Task: estimate the rev-vdW-DF2 result for La2Co2Pb (#166) (remark: doubtful: it includes the strain energy of another functional's geometry).
Answer: enthalpy of formation 0.07 eV/atom

Q: What does LDA give for CrMoO3 (#167) (remark: doubtful: it includes the strain energy of another functional's geometry)?
A: The enthalpy of formation is -1.84 eV/atom.

Task: estimate the r²SCAN result for Cs2SH2Br4 (#139).
Answer: enthalpy of formation -0.67 eV/atom

Task: estimate the LDA result for ScInAl2O6 (#164).
Answer: enthalpy of formation -3.10 eV/atom

Task: estimate the PBEsol result for Ru2CoAl3 (#123).
Answer: enthalpy of formation -0.62 eV/atom

Q: What does BLYP give for SrNb2Se6 (P-31m)?
A: The enthalpy of formation is -0.99 eV/atom.

Task: estimate the BLYP result for lanthanum antimonide (#194).
Answer: enthalpy of formation -1.22 eV/atom
Measurements on LaSb (Fm-3m) find a formation enthalpy of -261.1 kJ/mol (300 K, direct-reaction isoperibol calorimetry).

Q: What does PBEsol give for dizirconium carbide (#164)?
A: The enthalpy of formation is -0.65 eV/atom.

Q: What does PBEsol give for LaP (Pm-3m)?
A: The enthalpy of formation is -1.24 eV/atom.
Measurements on LaP (NaCl type, Fm-3m) find a formation enthalpy of -72.2 kcal/mol.

Q: What does SevenNet-0 (machine-learned potential) give for Pb2ZnSTe2 (#139)?
A: The enthalpy of formation is -0.34 eV/atom.

Task: estimate the r²SCAN result for CrAg5 (#65) (remark: doubtful: it includes the strain energy of another functional's geometry).
Answer: enthalpy of formation 0.12 eV/atom

Q: What does PBEsol give for Ni5PdAl2 (#139)?
A: The enthalpy of formation is -0.44 eV/atom.

Q: What does PBEsol give for CuHg2InS4 (Cm)?
A: The enthalpy of formation is -0.32 eV/atom.

Task: estimate the PBEsol result for triuranium silicide (#139) (initially C2/m).
Answer: enthalpy of formation -0.24 eV/atom
Experiment gives U3Si (I4/mcm) a formation enthalpy of -100 kJ/mol (fluorine bomb calorimetry).

Q: What does r²SCAN give for Ba3GeSe4 (#123)?
A: The enthalpy of formation is -1.70 eV/atom.

Q: What does r²SCAN give for Na2LiSbS4 (#82) (I-4 ordering, 33% unlike pairs) (remark: doubtful: it includes the strain energy of another functional's geometry)?
A: The enthalpy of formation is -0.68 eV/atom.

Q: What does PBEsol give for TaNbAs2P2 (#6)?
A: The enthalpy of formation is -0.66 eV/atom.

Q: What does r²SCAN give for MnRh5Ag2 (#139) (remark: not the ground state)?
A: The enthalpy of formation is 0.03 eV/atom.

Q: What does r²SCAN give for Ga2Sb4N3P3 (#156)?
A: The enthalpy of formation is 0.26 eV/atom.

Task: estimate the SG4 result for Cs3K3P2 (R-3m).
Answer: enthalpy of formation 0.02 eV/atom

Q: What does PET-OMAD-S (machine-learned potential) give for Ta4Nb5 (#139)?
A: The enthalpy of formation is 0.00 eV/atom.

Q: What does mBEEF give for ScRuC2 (#129)?
A: The enthalpy of formation is -0.14 eV/atom.

Task: estimate the rev-vdW-DF2 result for MgVI4 (#10).
Answer: enthalpy of formation -1.06 eV/atom

Q: What does BEEF-vdW give for Al2In4N3As3 (#38)?
A: The enthalpy of formation is 0.17 eV/atom.

Q: What does r²SCAN+rVV10 give for LaRhAuGa2 (#129)?
A: The enthalpy of formation is -0.78 eV/atom.

Q: What does optB86b-vdW give for Ru8Ge (I4/mmm)?
A: The enthalpy of formation is 0.06 eV/atom.

Task: estimate the HSE06 result for Mn2Ag2AsS6 (#12) (C2/m ordering, 56% unlike pairs) (remark: doubtful: it includes the strain energy of another functional's geometry).
Answer: enthalpy of formation -0.28 eV/atom

Q: What does LDA give for Ga3AlN2As2 (Pm) (remark: doubtful: it includes the strain energy of another functional's geometry)?
A: The enthalpy of formation is -0.41 eV/atom.

Task: estimate the PBEsol result for PrPtPdGa (P63mc).
Answer: enthalpy of formation -0.87 eV/atom

Q: What does SevenNet-l3i5 (machine-learned potential) give for Fe3Al4 (#139)?
A: The enthalpy of formation is -0.31 eV/atom.

Task: estimate the HSE06 result for Ti2TaNbNi2Si10 (#139) (remark: doubtful: it includes the strain energy of another functional's geometry).
Answer: enthalpy of formation -0.25 eV/atom

Q: What does rev-vdW-DF2 give for HfGe2SSe5 (#8)?
A: The enthalpy of formation is -0.50 eV/atom.